PdSr₂I [P2₁/m, monoclinic] | PET-OMat-S (machine-learned potential) (remark: without LO-TO splitting) | ω<sub>max</sub>(Γ): 132 cm⁻¹
Fe3Pd4 [C2/m] | BEEF-vdW | density of states within about 0.2 eV of the Fermi energy: 0.847 states/eV per atom | spin polarisation in the vicinity of the Fermi level: -70.26 % | largest local magnetic moment (spin contribution): 3.021 μB
monoclinic C<sub>7</sub>H<sub>8</sub>N<sub>4</sub>Te [P2<sub>1</sub>] | r2SCAN+D3(BJ) | ΔH<sub>f</sub>: 0.00 eV/atom
orthorhombic NiCuIn [Imma], at 4.5 GPa | HSE03 | calculated energy gap: 0.00 eV
tetragonal Zn<sub>4</sub>SSePo<sub>2</sub> [I-42m], uniaxial strain ε = +1% along [110] | PET-MAD-S 1.6 (machine-learned potential) | mean atomic volume: 26.1 Å3/atom
monoclinic C<sub>6</sub>H<sub>6</sub>Te<sub>6</sub> [P2<sub>1</sub>/c] | r2SCAN+D3(BJ) | ΔH<sub>f</sub>: 0.30 eV/atom
orthorhombic Cs<sub>3</sub>TaO<sub>4</sub> [Imm2] | LAK | mean atomic volume: 26.3 Å3/atom
triclinic BaNa<sub>2</sub>SiS<sub>3</sub>Se [P1] | r2SCAN | E<sub>onset</sub> (α = 10 μm⁻¹): 4.210 eV | reflectivity at 589 nm: 14.54 % | 589 nm refractive index: 2.233 | imaginary refractive index (589 nm): 0.000 | 193 nm refractive index: 2.265 | imaginary refractive index (193 nm): 1.376
tetragonal Fe<sub>2</sub>ZnGa [I4/mmm] | HISS | net magnetic moment μ: 0.00 μ_B/atom
rhombohedral CdRhBr<sub>6</sub> [R-3] | PBEsol+DMFT | largest paramagnetic-state d-shell local moment at long times: 0.191 μB | max. d-shell μ<sub>inst</sub>: 1.254 μB | quasiparticle mass renormalisation: 1.070
tetragonal Ti<sub>3</sub>PtAu<sub>2</sub> [P4/mmm] | OFR2 | net magnetic moment μ: 0.41 μ_B/atom
B3 beryllium telluride, uniaxial strain ε = -2.4% along [110] | GFN1-xTB (tight binding) | mean atomic volume: 21.1 Å3/atom
orthorhombic Nb<sub>3</sub>WMo<sub>3</sub> [Fmm2], uniaxial strain ε = -0.75% along [010] | MACE-MPA-0 (machine-learned potential) | strain energy: 0.599 meV/atom | uniaxial stress σ (positive in tension): -1.520 GPa
tetragonal Cs<sub>2</sub>UO<sub>4</sub> (cesium monouranate) [I4/mmm], +0.75% (001) biaxial strain | r2SCAN | strain energy: 1.088 meV/atom | avg. in-plane stress (+ = tension): 1.096 GPa
triclinic C<sub>14</sub>H<sub>4</sub>S<sub>12</sub> [P-1], at 2 GPa | DD-r2SCANH | calculated smallest direct gap: 2.344 eV
monoclinic Cu<sub>2</sub>HgSnSTe<sub>3</sub> [Cm] | PET-OMAD-S (machine-learned potential) | mean atomic volume: 27.2 Å3/atom
rhombohedral MnGeN<sub>2</sub> (manganese germanium nitride) [R-3m] | SevenNet-l3i5 (machine-learned potential) (remark: not the ground state) | Hill shear modulus: 52.27 GPa | Hill Young's modulus E<sub>H</sub>: 135.4 GPa | c<sub>11</sub>: 141.1 GPa | c<sub>12</sub>: 67.73 GPa | c<sub>13</sub>: 90.36 GPa | c<sub>33</sub>: 275.5 GPa
α-oxygen [C2/m], uniaxially strained by +2% along [010], zero transverse strain | BEEF-vdW (remark: doubtful: a control may not isolate what it is meant to, or may not be quite as described) | strain energy: 3.401 meV/atom | uniaxial stress σ (positive in tension): -0.053 GPa
tetragonal Ti<sub>2</sub>Co<sub>5</sub>NiAl<sub>4</sub> [I4/mmm] | OFR2 | ΔH<sub>f</sub>: -0.56 eV/atom
B8 magnesium telluride | r2SCAN | lattice parameter a: 4.205 Å | lattice parameter c: 6.856 Å | mass per unit volume: 4.804 g/cc | mean nearest-neighbour (NN) spacing: 2.972 Å [expt.: MgTe (wurtzite, P63mc): density 3.85 g/cm³]
monoclinic Na<sub>5</sub>HF<sub>4</sub> [C2/m], +0.5% (010) biaxial strain | HSE06 | maximum distance from Na to its first-shell neighbors: 2.362 Å | ε<sub>zz</sub> (z normal to the (010) plane): -0.297 %
rhombohedral LiCoSi<sub>2</sub>O<sub>6</sub> [R3] | PBEsol | conduction-band effective mass: 2.92 mₑ
tetragonal NpNi<sub>2</sub>Sn<sub>2</sub> [I4/mmm] | PBEsol | net magnetic moment μ: 0.00 μ_B/atom
Rb4KH5 [R-3m] | SevenNet-0 (machine-learned potential) | mean atomic volume: 27.1 Å3/atom
hexagonal CdZnSSe [P6<sub>3</sub>mc], (10-10) biaxial strain, ε<sub>∥</sub> = +2%, ε<sub>⊥</sub> = 0 | HSE06 | calculated energy gap: 2.04 eV [expt.: Cd0.5Zn0.5S0.5Se0.5 (wurtzite, P63mc): band gap 2.45 eV (film, 300 K, optical transmission)]
monoclinic FeCo<sub>6</sub>Ga<sub>3</sub> [P2<sub>1</sub>/m], uniaxial strain ε = -1.5% along [100] | PBEsol | maximum distance from Ga to its first-shell neighbors: 2.862 Å | mean ε<sub>trans</sub>: 0.516 %
tetragonal MoPd<sub>7</sub> [I4/mmm], -2.25% (100) biaxial strain | OFR2 | density of states within about 0.2 eV of the Fermi energy: 0.911 states/eV per atom
orthorhombic Ca<sub>2</sub>SnO<sub>4</sub> (calcium orthostannate) [Pbam], +1.5% (010) biaxial strain | HSE06 | calculated energy gap: 4.33 eV [expt.: unstrained Ca2SnO4 (Pbam): band gap 5.05 eV]
hexagonal Mn<sub>6</sub>BSi<sub>2</sub> [P-62m], magnetic ordering: ferromagnetic | r2SCAN | density of states within about 0.2 eV of the Fermi energy: 0.454 states/eV per atom | spin polarisation in the vicinity of the Fermi level: -9.73 % | largest local magnetic moment (spin contribution): 3.122 μB
CdI2-type silicon disulfide | r2SCAN+D4 | E<sub>onset</sub> (α = 10 μm⁻¹): 4.112 eV | reflectivity at 589 nm: 22.51 % | 589 nm refractive index: 2.805 | imaginary refractive index (589 nm): 0.000 | 193 nm refractive index: 3.570 | imaginary refractive index (193 nm): 1.864
triclinic C<sub>12</sub>H<sub>8</sub>N<sub>2</sub>Te<sub>4</sub> [P-1], at 0.5 GPa | rVV10 (remark: doubtful: the cell isn't fully relaxed) | density of states within about 0.4 eV of the Fermi energy: 0.102 states/eV per atom
orthorhombic Ru<sub>2</sub>Ir<sub>3</sub>Co [Amm2], uniaxial strain ε = +2% along [100] | LDA | net magnetic moment μ: 0.11 μ_B/atom